SnSi2CGe2 (P3m1) was studied in PET-OMat-S (machine-learned potential), where its elastic stiffness coefficient c44 equals 45.60 GPa, its polycrystalline Poisson's ratio ν (Hill average) equals 0.230, its calculated Vickers hardness (empirical relation) equals 8.022 GPa, its polycrystalline longitudinal elastic wave velocity v_l equals 5.734 km/s, its transverse wave speed c_T in a polycrystalline solid equals 3.397 km/s and its Debye temperature from elastic constants equals 412.9 K.

Within DFT-LDA, a sheet of 1T-SnSe2 (5 monolayers) is found to have an electron affinity (EA) of 5.48 eV. In the lab, SnSe2 (P-3m1) shows an electron affinity of 5.18 eV (n-type).

The Zn_Si defect (next to 2 Ge and 6 Ni) in monoclinic Ni4Si3Ge (Pm) (16.7% Zn doping) was studied in DFT (PBE), where its DOS near E_F (about ±0.4 eV) equals 0.270 states/eV per atom.

The Te_S defect (site 2 of 4) in trigonal Ga3InS4 (P3m1) (sublattice concentration 1/16) was studied in r2SCAN+D3(BJ), where its calculated max. energy gap near E_F equals 1.620 eV and its calculated HOMO-LUMO energy gap ΔE_HL equals 1.620 eV.

A sheet of CdI2-type HfSe2 (1 monolayer) was studied in rSCAN, where its ionization potential (IP) equals 5.85 eV.

Within MS2, the neutral V_Pb defect in β-PbLi (32-atom supercell, Pb-rich conditions) (remark: doubtful) is found to have a ΔE_f of 0.84 eV.

Mn substituting for Ti in rock-salt TiN (Fm-3m) (1 in 16) was studied in SevenNet-l3i5 (machine-learned potential), where its substitution energy equals 3.25 eV.

Within MS2, a sheet of 2H-CdI2 (P-3m1) (1 monolayer) is found to have an ionization potential (IP) of 6.51 eV.

A neutral Ce vacancy (4-fold site) in CeOS (P3m1) (36-atom cell) was studied in DFT (PBEsol), where its average outward breathing displacement of the defect's nearest neighbours equals 0.246 Å and its maximum displacement of a host atom from its unrelaxed position equals 2.183 Å.

The (110) surface plane of galena (PbS) (Fm-3m) (thickness t = 4.2 Å) was studied in HSE06 hybrid DFT, where its calculated smallest direct gap equals 2.617 eV. Experiment gives bulk PbS (rocksalt, Fm-3m) a smallest direct gap of 0.41 eV (300 K, direct).

CoAuC2Se2 (Pc) was studied in DFT (PBE) (remark: doubtful), where its Hill shear modulus equals 66.04 GPa, its VRH-averaged elastic modulus E equals 165.3 GPa, its polycrystalline Poisson's ratio ν (Hill average) equals 0.252, its polycrystalline longitudinal elastic wave velocity v_l equals 4.755 km/s, its transverse wave speed c_T in a polycrystalline solid equals 2.739 km/s and its Debye temperature from elastic constants equals 377.8 K.

Within PBE+D3(BJ), the neutral In_i defect in monoclinic In5BN6 (Cm) (36 atoms per supercell, pure elements as reference) (remark: doubtful: it includes the strain energy of another functional's geometry) is found to have a ΔE_f of 3.21 eV.

Within HSE06 hybrid DFT, rhombohedral BiSb(11-20) surface (R3m) (thickness t = 6.6 Å) (remark: doubtful: the step to a band edge, which was taken from another method's bands, may not hold here) is found to have a calculated smallest direct gap of 0.547 eV.

Within DFT (PBE), a sheet of hexagonal NbOSe (P63mc) (1 monolayer) is found to have a DOS near E_F (about ±0.2 eV) of 1.210 states/eV per atom.

Within DFT (PBEsol), Cd2TeSe (C222) (under -3.6% of biaxial strain in the (110) plane ({100} on the underlying cubic axes)) is found to have a calculated max. energy gap near E_F of 0.344 eV and a calculated HOMO-LUMO energy gap ΔE_HL of 0.344 eV.

Within DFT-LDA, a sheet of HfTeSe is found to have a work function φ of 5.07 eV.

NbTaSi2 (Pmm2) was studied in WC, where its DOS near E_F (about ±0.4 eV) equals 0.407 states/eV per atom.

Within Stillinger-Weber (force field), tetragonal Cd3S2Te (I-4m2) is found to have a highest phonon frequency at q = 0 for the cell used in the calculation of 372.8 cm-1.

Within rSCAN, GaSc2AlB2N6 (Cm) (remark: doubtful: it includes the strain energy of another functional's geometry) is found to have a ΔH_mix relative to GaAl3B2N6 (Cm) and GaSc3B2N6 (Cm) of -62.18 meV atom⁻¹.

A sheet of SnGeO2 was studied in BLYP, where its ionization potential (IP) equals 5.25 eV.

ZnGeO3 (C2/m) was studied in MACE-MPA-0 (machine-learned potential), where its highest phonon frequency at q = 0 for the cell used in the calculation equals 714.7 cm-1.

Within HSE06@PBE, trigonal AlInP2 (P3m1) is found to have a calculated smallest direct gap of 2.421 eV. Experiment gives Al0.5In0.5P (alloy, F-43m) a smallest direct gap of 2.69 eV (film, 5 K).

Within r2SCAN+SOC, tetragonal Th2SbN2 (I4/mmm) ((001) biaxial strain, ε_∥ = -2%) is found to have a DOS near E_F (about ±0.4 eV) of 0.215 states/eV per atom.

A sheet of monoclinic Sb4Se3Te3 (Pm) (2 monolayers) was studied in PBE+D3 (remark: doubtful), where its ionization potential (IP) equals 5.19 eV.

orthorhombic WIrO5 (Amm2) was studied in DFT (PBE), where its calculated bandgap equals 0.00 eV.

Within DFT (PBE), Nb5VN3 (Cm) is found to have an E_f of -0.93 eV/atom.

Within PBE+D3(BJ), Cl substituting for S in Zr2Pt3S2Se8 (P-3m1) (1 in 6) is found to have a cell length a of 3.714 Å, a lattice parameter c of 27.11 Å, a mean distance between the dopant and its 3 nearest neighbours of 2.720 Å and a volume change per atom of 0.539 %.

monoclinic SnHfS2Se2 (Cm) was studied in DFT-LDA, where its DOS near E_F (about ±0.2 eV) equals 0.239 states/eV per atom.

A sheet of trigonal Pt2S2SeTe (P3m1) (2 monolayers) was studied in DFT (PBE) (remark: doubtful), where its DOS near E_F (about ±0.2 eV) equals 0.156 states/eV per atom.

orthorhombic HgCd2SSe2(100) surface (Imm2) (thickness t = 6.4 Å) was studied in DFT (PBEsol), where its mean nearest-neighbour distance equals 2.546 Å and its film thickness measured between the outermost atomic centers equals 4.764 Å.

Within DFT (PBE), monoclinic InAg(100) surface (C2/m) (thickness t = 14.4 Å) is found to have a mean nearest-neighbour distance of 2.939 Å, a film thickness measured between the outermost atomic centers of 13.06 Å and a minimum nearest-neighbour distance of 2.883 Å.

Within DFT (PBE), the (101) surface of ε-TiH2 (I4/mmm) (7.6 Å film) (remark: doubtful: it includes the strain energy of another functional's geometry) is found to have an E_surf of 1.23 J m⁻².